Calculated properties

C15 Laves phase TaV2, (111)-plane biaxial strain: +0.8%; HSE06 hybrid DFT; volume 14.8 Å3/atom [lab value: unstrained TaV2 (Fd-3m): volume = 15.29 Å³/atom (diffraction)]
BaSrIn4O8 (Pm); DFT (PBEsol); static dielectric constant 13.6